In3Ga5N8 (Pm), neutral Ga vacancy (site 4 of 5), 32-atom cell, from the pure elements | PET-OMat-S (machine-learned potential) | energy of formation: 6.82 eV
B₂Zr (P3̄m1, trigonal), Y substituting for Zr (Y_Zr), sublattice concentration 1/18 | OFR2 (remark: doubtful: it includes the strain energy of another functional's geometry) | substitutional energy: 1.08 eV
Ni₂U (P6₃/mmc, hexagonal) | GGA-PBEsol | cell volume per atom: 13.7 Å3/atom [measured: volume = 14.69 Å³/atom (diffraction)]
LaVO3 (Pnma) | HSE (remark: not the ground state; doubtful) | calculated energy band gap: 2.21 eV [measured: optical gap = 1.0 eV (indirect absorption edge, approximate)]